Calculated properties

1. Ba2MgUO6 in Fm-3m: r2SCAN meta-GGA bulk modulus 116 GPa
2. CuAl2SnSiAs5 in Cm, neutral copper vacancy (VCu), under copper-rich conditions: r2SCAN meta-GGA formation energy 0.65 eV
3. CaCu5-type YCu5, (30-31) surface: r2SCAN meta-GGA surface energy 1.57 J/m²
4. Ir3Pd13Sb16 in P-3m1: r2SCAN meta-GGA bulk modulus 123 GPa
5. ZrNiGe in Pnma: HSE06 hybrid DFT calculated band gap 0.00 eV
6. SrLa3Al4O12 in Im-3m: r2SCAN meta-GGA volume 10.9 Å³ per atom
7. Lu2O3 in R-3c, (10-14) surface: r2SCAN meta-GGA surface energy 1.62 J/m²
8. orthorhombic zinc tantalate: r2SCAN meta-GGA volume 11.4 Å³ per atom; vs expt.: volume 11.32 Å³/atom (diffraction)
9. Cs2Rb2Ge4Nb2O15 in C2: r2SCAN meta-GGA bulk modulus 50 GPa
10. K3ZnH5 in I4/mcm: r2SCAN meta-GGA bulk modulus 18 GPa
11. NiIrGa3 in P3m1: r²SCAN+rVV10 density 10.43 g/cm³, energy above competing phases 49 meV/atom, cohesive energy 4.75 eV/atom, states at Fermi level 0.36 per eV per atom
12. Sr4MgSiTe2Se in P4/nmm: r²SCAN+rVV10 bulk modulus 41 GPa
13. Cs5La12Ga18Ge10 in Pmm2: r²SCAN+rVV10 density 5.39 g/cm³, energy above competing phases 60 meV/atom, cohesive energy 4.02 eV/atom, states at Fermi level 0.35 per eV per atom
14. lanthanum yttrium sulfide (LaYS3) in Ibca, (1 1 1) surface: r2SCAN meta-GGA surface energy 0.51 J/m²
15. CaCu5V2O12 in Pn-3, (1 1 1) surface: r2SCAN meta-GGA surface energy 0.96 J/m²
16. Hf5Ru8In5 in Cmmm: r2SCAN meta-GGA formation energy -0.52 eV per atom
17. ZrCo7Ga16 in I4/mmm: r2SCAN meta-GGA volume 15.8 Å³ per atom
18. Cs3Zn3As2P in Cmcm, (0 0 1) surface: r2SCAN meta-GGA (remark: may be polar) surface energy 0.37 J/m²
19. ZrAl8C7 in R-3m: HSE06 hybrid DFT calculated least direct gap 1.16 eV, density 3.50 g/cm³, energy above competing phases 13 meV/atom
20. Ba3VSe5 in P63/mcm: HSE06 hybrid DFT calculated band gap 0.51 eV
21. Sc2Zr3CoNi4Sn5 in C2, (4 2 -3) surface: r2SCAN meta-GGA surface energy 1.70 J/m²
22. TiSn4O10 in P-1, silver in an interstitial position (Ag_i): r²SCAN, against HSE06's band edges defect's donor level, below the conduction-band bottom 0.03 eV, defect's deepest level, from the nearer band edge 1.81 eV
23. BaHfN2 in P4/nmm, helium in an interstitial position (He_i): r2SCAN meta-GGA binding energy of one added He atom -0.79 eV, volume that one added He atom takes up 3.5 Å³, change of the cell's net moment with one He atom added 0.00 μB
24. Y2BiSbO7 in C2221: r2SCAN meta-GGA density 6.83 g/cm³, energy above competing phases -5 meV/atom, cohesive energy 5.62 eV/atom